DFT results

formula & symmetry & method & result & expt. \\
\hline
CdLi$_{2}$Sn & F$\bar{4}$3m, No. 216 & r²SCAN & density 5.253 g/cm³; mean distance to the nearest neighbour 2.930 Å; lattice constant a 6.766 Å; mean distance from the Cd site to its 8 nearest neighbours 2.930 Å & a = 6.727 Å (experimental value quoted from Pobitschka and Schuster) \\
ordered In$_{0.625}$Al$_{0.375}$As & R3m, No. 160 & r²SCAN & density 4.950 g/cm³; mean distance to the nearest neighbour 2.540 Å; lattice constant a 4.202 Å; lattice constant c 82.56 Å; mean distance from the As site to its 4 nearest neighbours 2.577 Å & - \\
Al$_{2}$Cu$_{2}$Hf$_{2}$IrPt & P$\bar{4}$m2, No. 115 & r²SCAN & density 12.44 g/cm³; mean distance to the nearest neighbour 2.710 Å; lattice constant a 4.446 Å; lattice constant c 6.250 Å; mean distance from the Hf site to its 8 nearest neighbours 2.717 Å & - \\
CdGeRb$_{2}$Se$_{4}$ & I$\bar{4}$2m, No. 121 & r²SCAN & density 4.660 g/cm³; mean distance to the nearest neighbour 2.694 Å; lattice constant a 8.322 Å; lattice constant c 6.913 Å; mean distance from the Rb site to its 14 nearest neighbours 3.732 Å & - \\